First-principles data

crystal	space group	case	theory	remark	result	experiment
AgAuB2C2	P-3m1, #164	-3% biaxial strain in the (0001) plane, other dimensions held	r2SCAN+rVV10	-	density of states within about 0.2 eV of the Fermi level 0.227 states/eV per atom	-
Al3B5N8	Pm, #6	-	rev-vdW-DF2	-	calculated smallest direct gap 2.161 eV	-
CdZn6O7	Imm2	+2.4% biaxial strain in the (010) plane, other dimensions held	MACE-MPA-0 (machine-learned potential)	-	energy relative to the unstrained cell 11.86 meV/atom; mean in-plane stress, positive in tension 5.820 GPa	-
PtAu	P-6m2, #187	-	SevenNet-l3i5 (machine-learned potential)	-	bulk modulus 195 GPa	-
CdI2-type MgI2	P-3m1	-	GW (G0W0 from PBE)	-	calculated band gap 5.03 eV	-
TaNbO5	Pmmm	-	SevenNet-l3i5 (machine-learned potential)	-	volume 14.3 Å³ per atom	-
Fe2Se3O9	P63/m	+3% uniaxial strain along [0001], other dimensions held	DFT (PBEsol)	not the ground state	net moment 0.71 μB per atom	-
cubic CaF2	-	-	PBE+D3(BJ)	-	volume 13.6 Å³ per atom	volume = 13.59 Å³/atom (diffraction)